compound & symmetry & method & remark & result & experiment \\
\hline
Ti$_3$ScN$_4$ & Cmmm & AM05+U & - & mean density of states in a window of roughly ±0.2 eV centred on E$_F$ 0.358 states/eV per atom & - \\
Co & Fm-3m & DFT (PBE) & - & mean density of states in a window of roughly ±0.2 eV centred on E$_F$ 1.164 states/eV per atom; mean Fermi velocity ⟨v$_F$⟩ 3.767 10⁵ m/s; degree of spin polarisation around E$_F$ -73.87 %; Hill shear modulus 104.0 GPa; Young's modulus (Voigt–Reuss–Hill average) 267.2 GPa; C11 290.3 GPa & Young's modulus 199.7 GPa (β (fcc), 298 K), C11 225 GPa (298 K); Co (P63/mmc): shear modulus 74.82 GPa (polycrystal, 298 K) \\
WC-type VN & - & DFT (PBE) & doubtful & mean density of states in a window of roughly ±0.2 eV centred on E$_F$ 0.157 states/eV per atom & - \\
L12 Al$_3$Y & Pm-3m & r2SCAN meta-GGA & - & mean density of states in a window of roughly ±0.2 eV centred on E$_F$ 0.279 states/eV per atom; mean Fermi velocity ⟨v$_F$⟩ 8.709 10⁵ m/s; Hill shear modulus 69.05 GPa; Young's modulus (Voigt–Reuss–Hill average) 161.6 GPa; C11 171.5 GPa; C12 36.66 GPa & - \\